ZrAl2B6 in R-3m was studied in r²SCAN, where its formation enthalpy equals -0.28 eV/atom. Within WC, VRuPt2 in P4/mmm (remark: doubtful: it includes the strain energy of another functional's geometry) is found to have a formation enthalpy of -0.37 eV/atom. Within HSE06, SrPt4In in F-43m (remark: doubtful: it includes the strain energy of another functional's geometry) is found to have a formation enthalpy of -0.72 eV/atom. Within optB86b-vdW, Al3SnCu2 in Fmm2 is found to have a formation enthalpy of -0.08 eV/atom. Within PBEsol, AgCu2Al2 in P3m1 is found to have a formation enthalpy of -0.14 eV/atom. Within HSE06, Ca4SeTe3 in Cmmm is found to have a formation enthalpy of -1.92 eV/atom. Within WC, PbNbP2O8 in C2/m is found to have a formation enthalpy of -2.16 eV/atom. Ga2SeS in R3m was studied in GAM (remark: doubtful: it includes the strain energy of another functional's geometry), where its formation enthalpy equals -0.50 eV/atom. Rh2ZnIn in P4/mmm was studied in r²SCAN, where its formation enthalpy equals -0.50 eV/atom. Within vdW-DF, SrLuAuS3 in Cmcm (remark: doubtful: it includes the strain energy of another functional's geometry) is found to have a formation enthalpy of -1.70 eV/atom. Rb2AgZrOF5 in I4mm was studied in HSE06, where its formation enthalpy equals -2.91 eV/atom. Within HSE06, AlCo2Ga in Fm-3m is found to have a formation enthalpy of -0.27 eV/atom. CdPbSSe in P3m1 was studied in PBEsol, where its formation enthalpy equals -0.45 eV/atom. CaMgLuWO6 in Cm was studied in r²SCAN, where its formation enthalpy equals -2.90 eV/atom. Within AM05, BaCrSO in P21/m (remark: doubtful: it includes the strain energy of another functional's geometry) is found to have a formation enthalpy of -1.72 eV/atom. Within LDA, Cd4S3Te in Amm2 is found to have a formation enthalpy of -0.56 eV/atom. Within SevenNet-l3i5 (machine-learned potential), Ti3Pt2PdCu2Al in Amm2 is found to have a formation enthalpy of -0.68 eV/atom. Within HSE06, PbHgSn2Se4 in Pmmm (remark: doubtful: it includes the strain energy of another functional's geometry) is found to have a formation enthalpy of -0.37 eV/atom. Within BEEF-vdW, In2Ga3Sb5 in I-4m2 is found to have a formation enthalpy of -0.13 eV/atom. Within PBEsol, MgY3GaSi in I4/mmm is found to have a formation enthalpy of -0.44 eV/atom. Within r²SCAN, Ba2N2F in C2/c is found to have a formation enthalpy of -1.71 eV/atom. Within WC, Hf2ZrTiN4 in P3m1 (remark: doubtful: it includes the strain energy of another functional's geometry) is found to have a formation enthalpy of -1.85 eV/atom. HfZr3O8 in C222 was studied in r2SCAN+D3(BJ)-ATM, where its formation enthalpy equals -3.73 eV/atom. In experiments on AuSn (P63/mmc), the formation enthalpy is -0.158 eV per atom (at 273 K, by metal solution calorimetry). AuSn in P2/m was studied in HSE06 (remark: doubtful: it includes the strain energy of another functional's geometry), where its formation enthalpy equals 0.06 eV/atom.